Simulation summary

At the PBE+D3(BJ) level, a neutral sulfur vacancy defect (Vac_S) (next to 3 Ce) in CeZrO2S2 (space group R3m) (pure-element reservoirs, 24-atom supercell) shows a formation enthalpy of 2.25 eV.

According to PET-OMAD-S (machine-learned potential), a (100) slab of ordered Cd0.2Zn0.8S (space group I-4m2) (3.9 Å thick film) has a surface energy γ of 0.40 J/m².

According to GGA-PBE, the (11-20) surface of Ga2NAs (space group P3m1) (5.4 Å film) has a surface energy γ of 0.29 J/m².

At the GGA-PBEsol level, a thin film exposing the (100) face of titanium monosilicide (thickness ≈ 7 Å, Hf substituted for the outermost Ti) shows a work function of 3.72 eV.

At the PBE+D3(BJ) level, a two-dimensional structure of ZrPtS2Se2 (space group Pm) (2-layer) shows a calculated lowest direct band-gap energy E_dir of 0.671 eV.

At the HSE06@PBE level, a (10-10) slab of wurtzite zinc(II) oxide (space group P6_3mc) (8.4 Å thick film) shows a calculated E_gap of 2.69 eV. When bulk ZnO (wurtzite, P63mc) is measured, the band gap is 3.2 eV.

According to GGA-PBE, a (110) slab of AlCu (space group P4/mmm) (11.8 Å thick film) has a work function of 4.46 eV.

At the GGA-PBEsol level, the (110) surface of zinc-blende GaBi (space group F-43m) (4.5 Å film) shows an ionisation energy of 4.44 eV.

According to PBE+D3(BJ), an iodine-on-selenium substitution (I_Se) in 1T-platinum diselenide (site fraction 1/18) has a ΔE_sub of 0.63 eV.

According to GGA-PBE, a (110) slab of α-HAlO2 (4.1 Å thick film) has an extent of the slab's atomic coordinates along the surface normal of 3.703 Å and a minimum interatomic distance of 0.982 Å.

At the GGA-PBEsol level, a scandium-on-zirconium substitution (Sc_Zr) in C15b ZrCu5 (site fraction 1/4) shows a mean density of states in a window of roughly ±0.4 eV centred on EF of 0.474 states/eV per atom.

At the r2SCAN+SOC level, a silicon-on-aluminum substitution (Si_Al) in TiTaAlC (space group P-3m1) (site fraction 1/8) (remark: doubtful: it includes the strain energy of another functional's geometry) shows a ΔE_sub of -0.01 eV.

At the SevenNet-0 (machine-learned potential) level, MgCdCaO3 (space group C2/m) shows a shear modulus (VRH average) of 34.05 GPa, a polycrystalline Young's modulus (Hill) of 91.62 GPa, a highest zone-center phonon frequency of the computed cell of 499.2 1/cm, an isotropic Poisson ratio (VRH) of 0.345, a vL (polycrystal) of 5.836 km s⁻¹ and a polycrystalline shear wave velocity of 2.837 km s⁻¹.

According to LDA, a (010) slab of ordered Cd0.75Hg0.25Te (space group Cm) (6.9 Å thick film) has a calculated lowest direct band-gap energy E_dir of 1.791 eV. Measurements on Cd0.75Hg0.25Te (alloy, F-43m) find an optical gap of 1.15 eV (film, electrodeposited as x = 0.72, annealed at 300 C with Hg loss, optical absorption).

At the rigid-ion Morse (force field) level, magnesium metatitanate (space group C2/m) (remark: doubtful: it relaxed to a cell whose proportions differ from the given one's by over 8%) shows a K0 of 99 GPa. Experiment gives MgTiO3 (R-3) a bulk modulus of 161 GPa (single crystal, high-pressure single-crystal X-ray diffraction).

At the HSE06@PBE level, the (0001) surface of InGaO3 (space group R-3) (9.4 Å film) shows an ionisation energy of 7.68 eV.